DFT results

According to HSE06, InAgCu4 (Cmmm, #65) has a volume of 14.5 Å³/atom.

According to PET-MAD-S 1.6 (machine-learned potential), Ge7Si3 (Imm2, #44) has a volume of 22.0 Å³/atom.

According to r2SCAN, Cd2KBO3BrCl (R3, #146) has a volume of 25.4 Å³/atom.

According to r2SCAN+D3(BJ), HfSnS3Te (P3m1) has a volume of 25.1 Å³/atom.

According to PBEsol, Ta2AlLuO8 (Cmmm, #65) (using the ScAlTa2O8 cell parameters) has a computed smallest direct gap of 2.435 eV.

According to MACE-MPA-0 (machine-learned potential), NdCd3 (Fm-3m, #225) (remark: not the ground state) has a volume of 24.4 Å³/atom.

At the r2SCAN level, SnRbTe2F (P2_1/m, #11) shows a density of 5.122 g/cm³, a mean distance to the nearest neighbour of 2.596 Å, a lattice constant a of 8.517 Å, a lattice constant b of 4.313 Å, a lattice constant c of 8.656 Å and a β of the conventional cell of 102.7 °.

According to HSE06, weberite-type La3TaO7 (Cmcm) (-2% uniaxial strain along [010]) has a computed band gap of 4.94 eV. In experiments on unstrained La3TaO7 (orthorhombic weberite, Cmcm), the band gap is 4.6 eV.

According to r2SCAN-L, W2ZnSrO8 (I-4, #82) (remark: doubtful) has a hole mass (harmonic mean over directions) of 2.225 m_e.

At the PBEsol level, ZnBa3O (Pm-3m, #221) shows a formation energy of -1.05 eV/atom.

At the SOGGA level, Hg3BeTeS3 (R3m, #160) shows a formation energy of -0.27 eV/atom.

At the PBEsol level, HfSiO4 (I4_1/amd, #141) (at 10 GPa) shows a lowest optical phonon at the zone centre (negative if imaginary) of 94.33 cm⁻¹, a mean lattice thermal conductivity at 300 K of 23.29 W/(m K), a lattice thermal conductivity across the c axis at 300 K of 23.47 W/(m K), a lattice thermal conductivity along the c axis at 300 K of 22.93 W/(m K) and a mean lattice thermal conductivity at 300 K with a single isotope of each element of 23.44 W/(m K). As measured, HfSiO4 (I41/amd) at ambient pressure has a thermal conductivity of 13.3 W/(m K) (polycrystal, 97.6% dense, 303 K, laser flash and hot disk) and a thermal conductivity of 11 W/(m K) (polycrystal, 295 K).